CuAsSe (Pbcn): calculated and measured properties

### Volume
| source | value | notes |
|---|---|---|
| r2SCAN+rVV10 | 21.08 Å³/atom | calculated |
| PET-OMat-S (machine-learned potential) | 22.02 Å³/atom | calculated |
| DFT-r2SCAN | 21.4 Å³/atom | calculated |
| DFT-PBEsol | 20.96 Å³/atom | calculated |
| measured | 21.29 Å³/atom | diffraction |

### Density
| source | value | notes |
|---|---|---|
| r2SCAN+rVV10 | 5.71 g/cm³ | calculated |
| DFT-r2SCAN | 5.62 g/cm³ | calculated |
| measured | 5.5 g/cm³ | single crystal, measured density |